1. C18H4I4N4S4 [P-1, #2]: PET-OMat-S+D3(BJ) (machine-learned potential) atomic volume 15.5 Å^3/atom
2. Hg4PbCdSe2Te4 [C2, #5]: GGA-PBEsol atomic volume 29.4 Å^3/atom
3. fct CoPt: SCAN (remark: not the ground state) atomic volume 13.4 Å^3/atom; vs measured: volume 13.34 Å³/atom (diffraction)
4. CaGe2O5 [P-1], +1% biaxial strain in the (010) plane: rigid-ion Morse (force field) atomic volume 12.0 Å^3/atom; vs measured: unstrained CaGe2O5 (P-1): volume 11.35 Å³/atom (diffraction)
5. Ca2Ni2O5 [P4/mmm]: HSE atomic volume 10.9 Å^3/atom
6. ilmenite-type manganese metagermanate [R-3, #148], -1% biaxial strain in the (0001) plane: GGA-PBEsol atomic volume 10.4 Å^3/atom; vs measured: unstrained MnGeO3 (Pbca): volume 12.20 Å³/atom (diffraction)
7. silver(I) arsenate [R3c, #161], +1% uniaxial strain along [11-20]: MACE-MPA-0 (machine-learned potential) atomic volume 15.5 Å^3/atom; vs measured: unstrained Ag3AsO4 (P-43n): volume 14.31 Å³/atom (diffraction)
8. KNaCu2S2 [Cm]: r²SCAN atomic volume 19.8 Å^3/atom
9. SnZnSr [P-6m2, #187]: GGA-PBEsol atomic volume 27.7 Å^3/atom
10. TlCu3Se2 [C2/m], +1.5% biaxial strain in the (001) plane: GGA-PBEsol atomic volume 19.0 Å^3/atom
11. CrVB2 [P-1, #2]: SevenNet-0 (machine-learned potential) atomic volume 8.7 Å^3/atom
12. ReNb8 [I4/mmm, #139], at 8 GPa: r2SCAN+rVV10 atomic volume 16.8 Å^3/atom
13. Hf3SSeTe4 [P3m1, #156]: rev-vdW-DF2 atomic volume 27.7 Å^3/atom
14. CH6F6N3As [R-3m, #166], at 6 GPa: PET-OMat-S+D3(BJ) (machine-learned potential) atomic volume 8.1 Å^3/atom
15. InCuSb [I4mm, #107]: MACE-MPA-0 (machine-learned potential) atomic volume 22.1 Å^3/atom
16. Na2PbHfSe4 [P2/m]: PET-OMat-S (machine-learned potential) atomic volume 26.1 Å^3/atom